Simulation summary

formula	space group	case	functional	remark	result	experimental value
ordered MoSe1.5Te0.5	#156	under biaxial strain of +2.4% in the (0001) plane, other dimensions fixed	PBE+D3(BJ)	-	lowest optical phonon at the zone centre (negative if imaginary) 27.71 cm⁻¹	-
Zr4CP4	#139	-	DFT-PBEsol	-	lattice constant a 4.586 Å; lattice constant c 20.18 Å; density 3.919 g/cm³; mean distance to the nearest neighbour 2.438 Å; shortest distance from Zr to its first shell of neighbours 2.293 Å; longest distance from Zr to its first shell of neighbours 2.529 Å	-
ordered ZnSe0.5S0.25Te0.25	#6	-0.75% biaxial strain parallel to (010)	DFT-PBE	-	mean electron effective mass 0.12 m_e	-
Ge2Sb2SeTe4	#8	-	DFT-PBEsol	-	volume 29.2 Å³/atom	-
HfTiO4	Pmn21	at 20 GPa	optB88-vdW	-	mean electron effective mass 1.46 m_e	-
ordered In0.5Al0.5N	#156	uniaxial strain ε = +2.25% along [1-100]	DFT-PBEsol	-	mean transverse strain -0.591 %	-
VMoS2Te2	#187	-	DFT-PBE	-	net magnetic moment 0.08 μB/atom	-
ordered Cd0.5Hg0.5S0.5Se0.5	#25	under biaxial strain of +3.6% in the (001) plane, other dimensions fixed	DFT-HSE06	-	calculated smallest direct gap 0.708 eV	-
ordered Cr2Ga0.5Al0.5B2	#65	-	DFT-PBEsol	-	volume 9.3 Å³/atom	-
ordered Sn0.25Ge0.25Si0.5O2	#6	+1% biaxial strain parallel to (001)	DFT-PBEsol	-	energy relative to the unstrained cell 2.079 meV/atom; mean in-plane stress, positive in tension 3.780 GPa	-
Fe3Co2Mn	P-3m1	-	DFT (LDA)	-	density of states within about 0.2 eV of the Fermi level 1.507 states/eV per atom; spin polarisation near the Fermi level -3.35 %; largest spin moment on one atom 2.253 μB	-
Cd4As2Se	#187	-	DFT-PBEsol	-	formation energy -0.09 eV/atom	-
ordered AlAs0.5Sb0.5	#160	under biaxial strain of +2.4% in the (10-10) plane, other dimensions fixed	MACE-MPA-0+D3(BJ) (machine-learned potential)	-	lowest optical phonon at the zone centre (negative if imaginary) 61.37 cm⁻¹	-
delta-tungsten mononitride	#187	-	DFT (LDA)	-	bulk modulus 424 GPa	bulk modulus 383 GPa
ordered W0.25Mo0.75	#65	under uniaxial strain of -4.5% in the [010] direction, other dimensions fixed	PET-OMAD-S (machine-learned potential)	-	lowest optical phonon at the zone centre (negative if imaginary) 101.1 cm⁻¹	-
Cu2GaBiSe4	#82	-	DFT-r2SCAN	doubtful: it includes the strain energy of another functional's geometry	formation energy -0.36 eV/atom	-
Cu2ScAlO4	#10	-	MACE-MPA-0 (machine-learned potential)	-	volume 11.7 Å³/atom	-
Pb2AlTaO6	P4/mmm	-	DFT (LDA)	-	formation energy -2.58 eV/atom	-
CoNiSi4	R-3m	+3% biaxial strain in the (10-10) plane	GFN1-xTB (tight binding)	-	volume 14.6 Å³/atom	-
ordered AlTe0.5Se0.25S0.25	#157	-	PBE+D3(BJ)	-	volume 26.5 Å³/atom	-
murdochite-type Mg6MnO8	-	-	DFT-PBE	-	volume 10.1 Å³/atom	-
Ga3Al3AsP5	#1	at 0.5 GPa	HSE06@PBE	-	calculated band gap 2.22 eV	-
MgZn2O3	#186	+3% biaxial strain parallel to (10-10)	DFT-PBE	-	volume 12.7 Å³/atom	-
LaCeBr6	#174	uniaxial strain ε = +2% along [11-20]	DFT-PBE	doubtful	calculated band gap 0.00 eV	-